First-principles data

formula & symmetry & system & method & remark & result & lab value \\
\hline
trigonal LaY2NC2 & P-3m1, trigonal & - & HSE06 & - & calculated band gap 0.0 eV & - \\
monoclinic Y3Ga2InN6 & C2/m, monoclinic & - & optB86b-vdW & doubtful: it includes the strain energy of another functional's geometry & formation enthalpy -0.9 eV/atom & - \\
VNb2CN2 & I4/mmm & - & PET-MAD-S 1.6 (machine-learned potential) & - & lowest zone-center optical phonon frequency (negative if imaginary) 105.7 cm^-1 & - \\
rhombohedral CsKIn2Cl6 & R3, rhombohedral & - & WC & - & hole effective mass m_h* harmonically averaged over directions 1.062 m0 & - \\
triclinic Te2O3F2 & P-1, triclinic & +2% biaxial (001) strain at constant perpendicular cell length & r2SCAN+D3(BJ) & - & lowest zone-center optical phonon frequency (negative if imaginary) 74.24 cm^-1 & - \\
rhombohedral CdAlSbS & R3m, rhombohedral & - & MS-PBEl & - & hole effective mass m_h* harmonically averaged over directions 0.229 m0 & - \\
tetragonal ZnGa2Se4 & P-42m, tetragonal & - & r²SCAN & without LO-TO splitting & highest-frequency Γ mode without LO–TO splitting 271 cm^-1 & ZnGa2Se4 (alloy, I-42m): highest zone-centre phonon = 265.3 cm⁻¹ (Raman) \\
monoclinic MgPb5SSe5 & P2/m, monoclinic & +1.5% equibiaxial strain in (001) & GGA-PBEsol & - & lowest zone-center optical phonon frequency (negative if imaginary) 29.41 cm^-1 & - \\
KRbAl2O4 & I-4 & - & r²SCAN & - & conduction-band effective mass 0.41 m0 & - \\
orthorhombic WSe3 & Pbcm, orthorhombic & - & GGA-PBEsol & - & V/N 38 Å³/atom & - \\
Ba2SeS2 & C2/m & - & r²SCAN & - & hole effective mass m_h* harmonically averaged over directions 0.917 m0; Voigt–Reuss–Hill shear modulus 17.21 GPa; Hill Young's modulus E_H 45.41 GPa; highest phonon frequency at q = 0 for the cell used in the calculation 243.7 cm^-1; Poisson's ratio (Hill) 0.320; aggregate compressional wave velocity V_P 3.827 km/s & - \\
orthorhombic HfTi2SiO8 & Cmm2, orthorhombic & - & MACE-MPA-0 (machine-learned potential) & - & V/N 10 Å³/atom & - \\
post-perovskite MgGeO3 & Cmcm, orthorhombic & +1% equibiaxial strain in (100) & WC & - & calculated smallest valence-to-conduction band gap at the same k-point 2.785 eV & unstrained MgGeO3 (Pbca): optical gap = 5.68 eV (polycrystal, 295 K, diffuse reflectance) \\
rhombohedral NiSnF6 & R-3, rhombohedral & at a pressure of 5 GPa & GGA-PBEsol & - & calculated band gap 1.5 eV & - \\
L12 CrNi3 & Pm-3m & - & PBEsol+SOC & - & electronic DOS in a window of about ±0.4 eV centered on the Fermi energy 1.277 states/eV per atom; maximum spin magnetic moment on a single atom 2.150 μ_B; highest atom-resolved orbital moment m_L in absolute value 0.012 μ_B & - \\
CsRbCaBr4 & I4mm & on the lattice of CsRbCaCl4 & HSE06+BSE & - & ground-state direct-exciton binding energy 0.818 eV; lowest optically allowed excitonic transition energy 5.081 eV; n_BSE(589 nm) 1.913 & - \\
Fe7Ni & Im-3m & - & LDA & - & electronic DOS in a window of about ±0.2 eV centered on the Fermi energy 1.329 states/eV per atom; DOS spin polarization near E_F -7.83 %; maximum spin magnetic moment on a single atom 2.127 μ_B & - \\
Cs3K2AgSb2 & R-3m & -1.5% biaxial strain in the (0001) plane & PET-OMAD-S (machine-learned potential) & - & total energy per atom referenced to zero strain 2.138 meV atom⁻¹; average in-plane stress (tensile positive) -0.591 GPa & - \\
cubic Li3Tl & Fm-3m, cubic & -0.5% equibiaxial strain in (111) & HSE06 & - & lowest zone-center optical phonon frequency (negative if imaginary) 184.4 cm^-1 & - \\
tetragonal GeS2 & I-42d, tetragonal & +2.4% biaxial (110) strain at constant perpendicular cell length & r²SCAN & - & lowest zone-center optical phonon frequency (negative if imaginary) 93.73 cm^-1 & - \\
monoclinic BiSb3S6 & Cm, monoclinic & at a pressure of 1.5 GPa & PET-OMAD-S+D3(BJ) (machine-learned potential) & without LO-TO splitting & highest-frequency Γ mode without LO–TO splitting 301 cm^-1 & - \\
LaTiC & Pmmn & - & HSE12s & - & electronic DOS in a window of about ±0.2 eV centered on the Fermi energy 0.860 states/eV per atom & - \\
MgAg2Cu & I4/mmm & - & LDA & - & V/N 15 Å³/atom & - \\
trigonal Cd2HgZn3Te6 & P3m1, trigonal & - & HSE06 & - & formation enthalpy -0.5 eV/atom & - \\
AuNO3 & R3c & on the lattice of AgNO3 & GGA-PBEsol & doubtful: a control may not isolate what it is meant to, or may not be quite as described & calculated smallest valence-to-conduction band gap at the same k-point 0.774 eV & - \\
Sn2ZnSSe2 & P3m1 & - & r²SCAN & without LO-TO splitting & highest-frequency Γ mode without LO–TO splitting 324 cm^-1 & - \\
Ta2WTi3 & Amm2 & - & PET-MAD-S 1.6 (machine-learned potential) & - & formation enthalpy 0.0 eV/atom & - \\
rhombohedral Ca2Pd3Ga & R-3m, rhombohedral & - & SevenNet-0 (machine-learned potential) & - & formation enthalpy -0.8 eV/atom & - \\
tetragonal CdHgS2 & P-4m2, tetragonal & at a pressure of 8 GPa & PET-OMAD-S (machine-learned potential) & without LO-TO splitting & highest-frequency Γ mode without LO–TO splitting 324 cm^-1 & - \\
TlGaSSe & P63mc & +3.6% biaxial strain in the (0001) plane & LDA & - & V/N 25 Å³/atom & - \\
Se5S3 & P1 & at 8 GPa & rVV10 & - & calculated smallest valence-to-conduction band gap at the same k-point 0.734 eV & - \\
orthorhombic In4SOTe4 & Imm2, orthorhombic & - & GGA-PBEsol & - & formation enthalpy -0.4 eV/atom & - \\